Nd3Co11B4 (P6/mmm) / r2SCAN (remark: 4f moments left out) / magnetization M 0.6 μ_B/atom; vs experiment: saturation moment per atom 0.6567 μB (magnetisation)
Tc(SeO3)2 (Pa-3, No. 205) / r2SCAN / magnetization M 0.0 μ_B/atom